Computed values

At the PBEsol level, TiTaRu2 (P4/mmm, #123) shows a lowest zone-centre optic mode frequency (negative when imaginary) of 129.7 1/cm.

At the MACE-MPA-0+D3(BJ) (machine-learned potential) level, WMoS3Se (P3m1, #156) (external pressure of 1 GPa) shows a volume per atom of 18 A^3/atom.

At the PBE level, Ga5AlP6 (C222, #21) shows a calculated direct band gap of 1.709 eV.

According to AM05+U, Pb2Zn2S3Se (P3m1, #156) (lattice fixed to that of Cd2Zn2S3Se) has an electron effective mass m* of 0.50 mₑ.

At the MACE-MPA-0 (machine-learned potential) level, Ru4GeSi3 (R3, #146) shows a Voigt–Reuss–Hill shear modulus of 107.3 GPa, a Young's modulus (Voigt–Reuss–Hill average) of 266.2 GPa, a single-crystal elastic constant C11 of 341.9 GPa, a single-crystal elastic constant C12 of 110.7 GPa, a single-crystal elastic constant C13 of 73.43 GPa and a single-crystal elastic constant C33 of 341.5 GPa.

At the PBEsol level, a nanosheet of vanadium(III) oxide bromide shows a density of states within about 0.2 eV of the Fermi energy of 0.793 states/eV per atom, an electron spin polarization in an energy window around EF of 99.57 % and a maximum site-projected spin moment of 1.476 Bohr magnetons.

According to rev-vdW-DF2, PbZnNCl (P3m1, #156) ((0001)-plane biaxial strain: -1.5%) has an electron effective mass m* of 0.31 mₑ.

According to r²SCAN+rVV10, Ti2IrPtSi4 (Pm, #6) (under uniaxial strain of +1% in the [010] direction) has a density of states within about 0.2 eV of the Fermi energy of 0.422 states/eV per atom.

According to PBE, m-Ni4B3 ((100)-plane biaxial strain: +1%) has a volume per atom of 9 A^3/atom. When unstrained Ni4B3 (C2/c) is measured, the volume is 8.52 Å³/atom (diffraction).

At the PBE level, PtNi5Al2 (R-3m) (at 2 GPa) shows a volume per atom of 12 A^3/atom.

At the PBEsol level, cubic CaRuO3 (Pm-3m) (on the lattice of SrRuO3) shows a net spin moment of 0.4 Bohr magnetons per atom.

At the PET-MAD-S 1.6 (machine-learned potential) level, ScAg2Cd (Fm-3m, #225) shows a volume per atom of 19 A^3/atom.

According to r²SCAN+rVV10, 2H-MoTe2 (P63/mmc) (at 1 GPa) has an electron effective mass m* of 0.48 mₑ.

At the WC level, TiCu3O4 (P2/m, #10) (external pressure of 1.5 GPa) shows a net spin moment of 0.1 Bohr magnetons per atom.

According to PBE, InCuSc2O4 (P-6m2, #187) (remark: without LO-TO splitting) has a highest Γ-point phonon frequency of 683 1/cm.

At the r2SCAN level, rutile titania ((001)-plane biaxial strain: +2.25%) shows a volume per atom of 11 A^3/atom. In experiments on unstrained TiO2 (P42/mnm), the volume is 10.39 Å³/atom (diffraction).

According to PBE, magnesium germanium nitride (R3m, #160) (external pressure of 10 GPa) has a calculated band-gap energy of 0.4 eV. When MgGeN2 (Pna21) is measured, the band gap is 4.28 eV (film, optical transmittance).

At the revPBE level, CeIr2Ga2 (I4/mmm) shows a net spin moment of 0.2 Bohr magnetons per atom.

According to LDA, WCo3PtPd3 (P-4m2, #115) has a density of states within about 0.2 eV of the Fermi energy of 0.910 states/eV per atom, an electron spin polarization in an energy window around EF of -48.25 % and a maximum site-projected spin moment of 1.046 Bohr magnetons.

At the r2SCAN level, LaScSi2O7 (C2, #5) ((010)-plane biaxial strain: +0.8%) shows an electron effective mass m* of 2.13 mₑ.

According to PBEsol, InS (Pm-3m) has a volume per atom of 20 A^3/atom. Experimentally, InS (Pnnm) has a volume of 23.29 Å³/atom (diffraction).

At the PBEsol level, Sn3Ge7 (R3m) shows a calculated band-gap energy of 0.0 eV.

According to rev-vdW-DF2, TaSi4C5 (P3m1, #156) has a density of states within about 0.2 eV of the Fermi energy of 0.278 states/eV per atom.

According to MACE-MPA-0 (machine-learned potential), In2GaAlSb4 (Pmm2) has a lowest zone-centre optic mode frequency (negative when imaginary) of 45.45 1/cm.